ZrSSe, neutral vacancy on the sulfur sublattice (V_S) (site 2 of 3) in a sheet, simulation box of 24 atoms | HSE (remark: doubtful: a hybrid seldom loses a moment, so this one has probably kept a false state from its start) | computed widest gap near the Fermi level 1.601 eV | computed gap between filled and empty levels 0.425 eV | net spin moment of the cell 0.000 μB | largest spin moment on one atom 0.000 μB
Al2TaTi5C4 (P3m1, no. 156) | RPBE | density of states within about 0.4 eV of the Fermi level 0.336 states/eV per atom
GaAl2InSe6 (Cm, no. 8) | PET-OMAD-S+D3(BJ) (machine-learned potential) | volume 22.6 Å³/atom
TaMoS3Se (P3m1, no. 156), arsenic-for-selenium substitution (As_Se), 1 out of 4 | MACE-MPA-0 (machine-learned potential) (remark: doubtful: it includes the strain energy of another functional's geometry) | substitution energy 1.14 eV
Ta2Si3C5 (Cm, no. 8), arsenic-for-carbon substitution (As_C) (site 2 of 5), 1 out of 15 | PW91 (remark: doubtful: it includes the strain energy of another functional's geometry) | substitution energy 0.26 eV
(100) Bi5GaIn4 surface (I-4m2, no. 119), 9.6 Å slab | GGA-PBE | surface energy 0.25 J/m2
Ga2SbAs (Pmm2), neutral Sb vacancy (site 2 of 2), 24-atom cell, from the pure elements | DFT-LDA (remark: doubtful) | formation energy 2.70 eV
GeSiO4 (P2/c, no. 13) | HSE03 | computed band gap 4.47 eV
ZnLiSb (Pmmn, no. 59), cadmium-for-lithium substitution (Cd_Li), +0.5% (100) epitaxial strain, dopant fraction 1/8 | LAK | density of states within about 0.4 eV of the Fermi level 0.107 states/eV per atom
Ba2MgInGe2 (Pmm2), Mn substituting for Mg, 1 in 4 | GGA-PBEsol | lattice constant a 4.562 Å | lattice constant b 4.950 Å | lattice constant c 7.922 Å | mean distance from the doped site to its 3 nearest neighbours 2.491 Å | change in volume per atom -1.567 %
BN (F-43m), (110) surface, 7.6 Å film | GGA-PBEsol | electron affinity 4.25 eV [experiment: BN (cubic, F-43m): electron affinity = -0.3 eV]
Mo2SSeTe2 (P3m1, no. 156), iron-for-molybdenum substitution (Fe_Mo) (next to 6 Te), 1 out of 8 | MACE-MPA-0 (machine-learned potential) (remark: doubtful: it includes the strain energy of another functional's geometry) | substitution energy 1.25 eV
(11-20) Sn2K2CTe surface (P3m1, no. 156), 3.8 Å slab | GGA-PBEsol | work function 3.02 eV
GaIn3Se4 (Pm, no. 6) | DFT-LDA (remark: doubtful: it includes the strain energy of another functional's geometry) | formation energy -0.48 eV/atom
Ga6WTi (C2/m, no. 12) | GGA-PBE | density of states within about 0.2 eV of the Fermi level 0.280 states/eV per atom
(010) W2VN3 surface (Amm2, no. 38), 8.5 Å slab | GGA-PBE | mean distance to the nearest neighbour 2.087 Å | distance between the film's outermost nuclei 7.051 Å | shortest distance between two atoms 1.972 Å
LuN (I4/mmm, no. 139), biaxially strained by -0.8% in the (001) plane | GGA-PBEsol | density of states within about 0.4 eV of the Fermi level 0.032 states/eV per atom
(110) MnV surface (Pm-3m, no. 221), 8.0 Å slab | DFT-LDA (remark: doubtful) | density of states within about 0.2 eV of the Fermi level 1.063 states/eV per atom
AuCd3P6 (P-1, no. 2) | GGA-PBEsol | density of states within about 0.4 eV of the Fermi level 0.268 states/eV per atom
AlGa4P2Sb3 (P1, no. 1) | PBE+D3 | computed band gap 0.34 eV
vacancy-ordered double perovskite SnCs2Cl6, barium-for-cesium substitution (Ba_Cs), doped with 25% barium | r²SCAN | computed widest gap near the Fermi level 2.384 eV | computed gap between filled and empty levels 0.000 eV [experiment: undoped SnCs2Cl6 (Fm-3m): optical gap = 4.66 eV (diffuse reflectance)]
NbWCrN3 (P3m1) | GGA-PBE | density of states within about 0.4 eV of the Fermi level 0.537 states/eV per atom
(100) CoRu3 surface (Imm2, no. 44), 5.3 Å slab | GGA-PBEsol | density of states within about 0.2 eV of the Fermi level 1.534 states/eV per atom | spin polarisation near the Fermi level -9.75 %
TiH (Fm-3m, no. 225), hafnium-for-titanium substitution (Hf_Ti), 1 out of 16 | GGA-PBEsol | density of states within about 0.4 eV of the Fermi level 0.852 states/eV per atom
BC8 Ge, substitutional arsenic atom (As_Ge), 1 out of 32 | r²SCAN | lattice constant a 6.978 Å | mean distance from the doped site to its 4 nearest neighbours 2.533 Å | change in volume per atom 0.563 %
(010) SnGeN2 surface (Ima2, no. 46), 3.8 Å slab | HSE06+D3(BJ) | electron affinity 3.66 eV
Ge4STe3 (Pm), neutral Ge-on-Te antisite (site 3 of 3), 32-atom cell, from the pure elements | GGA-PBEsol (remark: doubtful) | formation energy 1.31 eV
PTaC2, antimony-for-phosphorus substitution (Sb_P) (4-fold site) in a sheet, 1 out of 8 | RPBE | density of states within about 0.4 eV of the Fermi level 0.281 states/eV per atom
MgTe, (10-10)-cut slab, thickness ≈ 7 Å, S substituted for the outermost Te | r²SCAN | computed smallest direct gap 2.042 eV
(110) Sn2Ni2TiHf surface (Pmn2_1, no. 31), 7.6 Å slab | r²SCAN | work function 4.01 eV
(010) NiTiS2 surface (Imm2, no. 44), 16.9 Å slab | DFT-LDA | work function 4.90 eV
(001) C54 TiSi2 surface (Fddd, no. 70), 6.4 Å slab | GGA-PBE | density of states within about 0.2 eV of the Fermi level 0.881 states/eV per atom